{"formula": "aragonite CaCO3", "sg": "Pnma", "measured": "CaCO3 (R-3c): electronic permittivity = 2.63 (in the basal plane, infrared reflectance)", "xc": "PBE0", "electronic part of the relative permittivity (ε_el)": 2.64}